DFT results

[r²SCAN] NiIrP6 (space group Pmmn) (remark: the magnetic order is undecided): largest atom-resolved magnetic moment = 0.25 μ_B, magnetization = 0.00 T, modulus of the electron spin polarization P(EF) = 0.00 %, energy advantage of parallel spin alignment over the best alternative arrangement = -1 meV per magnetic atom
[r²SCAN] TaVO5 (space group Pnma): density ρ = 4.50 g/cm^3, energy relative to the most stable decomposition products = -39 meV/atom, cohesive energy Ec = 6.67 eV atom⁻¹
[r²SCAN] NaLiHgZnGa2S6 (space group C2), (110) surface: surface energy γ = 0.43 J/m²
[HSE06] AgGa2LiO4 (space group P6_3/mmc): computed Eg (direct) = 4.19 eV, computed band gap in the presence of spin-orbit coupling = 2.98 eV
[r²SCAN] Ca5Lu2O8 (space group Immm): compression modulus = 114 GPa
[r²SCAN] AgO4W (space group P-1): compression modulus = 96 GPa
[self-consistent phonons (a learned potential corrected by r²SCAN, on DFT's structure as the potential relaxed it when warm)] N3Sb12SnTiZr19 (space group P312), temperature: 300: lowest static phonon frequency in the supercell at 300 K (SCPH, r2SCAN-corrected potential) = 13 cm^-1, static-limit frequency of the lowest-lying mode that doubles the unit cell, from SCPH at 300 K with a machine-learned potential corrected to the r2SCAN level = 13 cm^-1, lowest static optical phonon frequency at Γ (SCPH, r²SCAN-corrected potential, 300 K) = 40 cm^-1, σ^A (300 K, SCPH, r²SCAN-corrected MLIP, incl. zero-point motion) = 0.20, SCPH atomic volume at 300 K using an r2SCAN-corrected potential = 20.72 Å^3/atom, vibrational free energy at 300 K from SCPH with an r2SCAN-corrected potential = -21.8 meV/atom
[the study of adsorption in HSE06 (starting from r²SCAN's structures)] O6PbSr4 (space group R-3c), (11-20) face, slab: large: E_ads(H) from HSE06 = -0.87 eV
[r²SCAN] adamite (AsHO5Zn2): shear modulus μ = 36 GPa, Young modulus = 95 GPa
[r²SCAN] O3Sc2 (space group R-3c), (10-14) face: surface energy γ = 1.66 J/m²
[r²SCAN+rVV10] BiRh2Sb (space group P2_1/m): total magnetic moment per atom = 0.00 μB/atom
[r²SCAN+U] B8O24V7 (space group R-3): largest atom-resolved magnetic moment = 1.59 μ_B, magnetization = 0.36 T, energy advantage of parallel spin alignment over the best alternative arrangement = 3 meV per magnetic atom
[r²SCAN] CaCrO3 (space group Pnma): mean atomic volume = 10.4 Å^3/atom
[r²SCAN] KPt4 (space group R-3m): computed Eg = 0.00 eV
[HSE06 with spin-orbit coupling] Bi2O4Pt (space group P4/ncc): computed Eg = 0.23 eV
[r²SCAN] CuMg2 (space group Fddd), (010) face: vacuum work function = 3.79 eV
[r²SCAN] GaN (space group P4_2/mnm), (100) face: surface energy γ = 1.28 J/m²
[r²SCAN] CO5Sm2 (space group C2/c): high-frequency dielectric constant = 3.56, frequency of the lowest Γ-point optical mode = 51 cm^-1, highest Γ-point phonon frequency including LO–TO splitting = 1592 cm^-1
[PBE0] Li47NO23Tc (space group Pm): energy relative to the most stable decomposition products = 165 meV/atom
[HSE06] orthorhombic O3SnSr (space group Pnma): ΔHf = -2.27 eV atom⁻¹
[r²SCAN+rVV10] Cl3MgRb (space group Pm-3m): mean atomic volume = 24.5 Å^3/atom [lab value: Cl3MgRb (P63/mmc): volume = 25.54 Å³/atom (diffraction)]
[HSE06] In3LuO6 (space group Ia-3): computed Eg (direct) = 3.23 eV, computed band gap in the presence of spin-orbit coupling = 3.17 eV
[r²SCAN] CaGd5N8Y2 (space group I4/mmm): largest atom-resolved magnetic moment = 6.90 μ_B, magnetization = 1.64 T, modulus of the electron spin polarization P(EF) = 100 %, energy advantage of parallel spin alignment over the best alternative arrangement = 23 meV per magnetic atom
[PBEsol] Ge2NTi2 (space group P6_3/mmc): ΔHf = -1.01 eV atom⁻¹
[r²SCAN] Hf2LuN5Zr (space group Cmc2_1): density ρ = 10.29 g/cm^3, energy relative to the most stable decomposition products = -22 meV/atom, cohesive energy Ec = 7.11 eV atom⁻¹
[r²SCAN+U] Ba9Ca3Fe8La4O30 (space group P1), (1-10) face (remark: may be polar): surface energy γ = 1.05 J/m²
[PBEsol] BaHfN2 (space group P4/nmm): ΔHf = -1.44 eV atom⁻¹
[r²SCAN] O5Rb2Ti2 (space group C2/m), (001) face: ionization energy = 4.97 eV
[r²SCAN] Ge3La3Nd2 (space group P6_3/mcm), (10-12) face: surface energy γ = 0.88 J/m²
[r²SCAN] BCaO4Y (space group Pnma): density ρ = 3.77 g/cm^3, energy relative to the most stable decomposition products = -8 meV/atom, cohesive energy Ec = 6.78 eV atom⁻¹
[r²SCAN] N4Si3 (space group C2/m): compression modulus = 104 GPa [lab value: N4Si3 (β, P63/m): bulk modulus = 234 GPa (ceramic, hot-pressed, textured)]
[r²SCAN] Ba15CdO24Pt8 (space group Pm), (001) face: surface energy γ = 0.50 J/m²